Simulation summary

formula; symmetry; system; experimental value; functional; result
Sc5SiSe2S3; C2/m; -; -; DFT-r2SCAN; "D(E) averaged from about 0.4 eV below to about 0.4 eV above EF 0.227 states/eV per atom; ΔE_mix vs. C2/m Sc5SiSe5 and C2/m Sc5SiS5 12.15 meV/atom"
CsSrCl3; P4/mbm; (100) surface, 15.5 Å film; -; r2SCAN+D3(BJ); ionization potential (IP) 7.10 eV
AgCdAlTe3; Cm; Ga substituting for Cd, 1 in 6; -; DFT-r2SCAN; substitution energy 1.22 eV
Ga2SeTe2; #8; -; Ga2SeTe2 (defect zincblende with ordered vacancy planes, F-43m): band gap = 1.22 eV (optical transmission and reflectance); r2SCANh; computed bandgap energy 2.03 eV